Simulation summary

hexagonal NaPd (P-6m2, hexagonal) / DFT (PBEsol) / room-temperature resistivity 4.5 μΩ-cm
trigonal AlWSbO6 (P3, trigonal) / DFT (r2SCAN) / formation energy from the elements -2.29 eV per atom
cubic TlF (thallium fluoride) (P-43m, cubic) / rev-vdW-DF2 / volume per atom 22.1 Å3/atom; vs expt.: TlF (Pma2): volume = 21.63 Å³/atom (diffraction)
YNiO3 (C2/m) / r2SCAN+U / maximum local magnetic moment 1.44 μ_B / magnetic polarization J 0.22 T / abs((N_↑ − N_↓)/(N_↑ + N_↓)) at E_F 100 % / energy gain of the FM state over the most stable alternative spin configuration 29.9 meV per magnetic atom; vs expt.: YNiO3 (monoclinic perovskite, P21/c): ordered moment = 0.7 μB (for Ni, Ni4+ site of charge-disproportionated structure)
WMo2Te6 (R3m) / DFT (r2SCAN) / electron effective mass 0.50 mₑ
NaAs4O6I (P6/mmm) / r2SCAN, of the electrons alone, at long wavelengths / birefringence δ 0.391 / refraction index 2.020
hexagonal Ca2Y3Ge3 (P63/mcm, hexagonal) / DFT (r2SCAN) / spin polarization of the current (negative for minority spin) 35 % / minimum plasma energy ħω_p over all directions 0.99 eV / ω_p (maximum over directions) 1.03 eV / resistivity–mean free path product 177.8 10⁻¹⁶ Ω m² / resistivity–mean free path product along the most favorable axis 174.8 10⁻¹⁶ Ω m² / worst-axis ρλ product 184.2 10⁻¹⁶ Ω m²
hexagonal lanthanum hydroxide / DFT (PBEsol) / volume per atom 9.9 Å3/atom
rhombohedral SrCaNF (R3m, rhombohedral) / DFT (r2SCAN) / crystallographic density D_x 3.91 g cm⁻³ / ΔE vs. competing phases 21 meV atom⁻¹ / atomisation energy per atom 4.53 eV per atom
orthorhombic ordered SnSe0.5S0.5 (Pmn21, orthorhombic) / hybrid DFT (HSE06) / theoretical bandgap 1.04 eV
orthorhombic MoGaGe (Fdd2, orthorhombic) / DFT (r2SCAN) / volume per atom 15.1 Å3/atom
rucklidgeite (PbBi2Te4) (R-3m) / derived from perturbation theory for the dielectric response (r2SCAN) / largest principal refractive index 5.20 / average Born effective charge of Bi 6.26 e
tetragonal CaTi2N2 (I4/mmm, tetragonal) / DFT (r2SCAN) / formation energy from the elements -0.90 eV per atom
tetragonal Li2TlCu2Te3 (P-4m2, tetragonal) / DFT (r2SCAN) / formation energy from the elements -0.49 eV per atom
tetragonal La2Au2Cd (P4/mbm, tetragonal) / PBEsol with the coupling to phonons / Sommerfeld constant γ 14.45 mJ/(mol K²)
VMoH3 (P4/nmm) / DFT (r2SCAN) / maximum local magnetic moment 1.36 μ_B / magnetic polarization J 0.00 T / abs((N_↑ − N_↓)/(N_↑ + N_↓)) at E_F 0.0 % / energy gain of the FM state over the most stable alternative spin configuration -158.5 meV per magnetic atom
orthorhombic ZnSeO4 (zinc selenate) (Pnma, orthorhombic) / hybrid DFT (HSE06) / theoretical bandgap 4.52 eV
Cu3S2 (Pn-3m) / DFT (r2SCAN) / formation energy from the elements -0.19 eV per atom
Cs2KSbF6 (R3) / hybrid DFT (HSE06) / theoretical bandgap 5.72 eV
ZrNI (C2/c) / r2SCAN+D4 / volume per atom 25.2 Å3/atom
hexagonal Mn3Pd3Si2As (P-62m, hexagonal) / DFT (r2SCAN) / magnetization M 1.14 μ_B/atom
orthorhombic Ge4Ir6As4S9 (Cmc21, orthorhombic) / DFT (PBEsol) / volume per atom 16.8 Å3/atom
orthorhombic Sm3NbO7 (Amm2, orthorhombic) / DFT (r2SCAN) / crystallographic density D_x 7.09 g cm⁻³ / ΔE vs. competing phases 7 meV atom⁻¹
tetragonal Al2CTe (I-42d, tetragonal) / DFT (r2SCAN) / electron effective mass 0.31 mₑ
α-tin tungstate / r2SCAN+rVV10 / DOS effective mass of electrons m_de 3.74 mₑ / smallest principal value of the conduction-band effective mass tensor 0.85 mₑ / effective electron mass m_n* in the direction of largest mass 17.31 mₑ / energy separation to the next conduction band at the CBM 0.05 eV / valence-band DOS effective mass 4.47 mₑ / hole effective mass in the lightest direction 1.82 mₑ
LuPd2Sn (Fm-3m) / phonons alone in r2SCAN, at 300 K / electronic mean free path ℓ at room temperature calculated with r²SCAN 4.3 nm
Cs3H2F (P4/mmm) / r2SCAN+rVV10 / theoretical bandgap 3.61 eV
Dion–Jacobson RbSr2Ta3O10 / hybrid DFT (HSE06) / formation energy from the elements -3.01 eV per atom
cubic RbBF4 (rubidium tetrafluoroborate) (F-43m, cubic) / DFT (r2SCAN) / high-frequency dielectric constant 1.75 / lowest zone-centre optical mode frequency -29 cm⁻¹ / ω_max(Γ) with LO–TO splitting 1136 cm⁻¹
rhombohedral BiNiO3 (bismuth nickelate) (R3c, rhombohedral) / DFT (r2SCAN) / formation energy from the elements -1.15 eV per atom
cubic Ti2RuRh (Fm-3m, cubic) / DFT (r2SCAN) / formation energy from the elements -0.80 eV per atom
trigonal Mg2Pt2Sn (P-3m1, trigonal) / DFT (r2SCAN) / magnetization M 0.00 μ_B/atom